{"formula": "CaSi2", "sg": "P-3m1", "case": "on the lattice of BaSi2", "xc": "PET-OMat-S (machine-learned potential)", "remark": "without LO-TO splitting", "highest zone-center phonon frequency [cm⁻¹]": 347, "experimental value": "unstrained CaSi2 (layered Zintl phase, R-3m): highest zone-centre phonon = 415 cm⁻¹ (powder, Raman spectroscopy)"}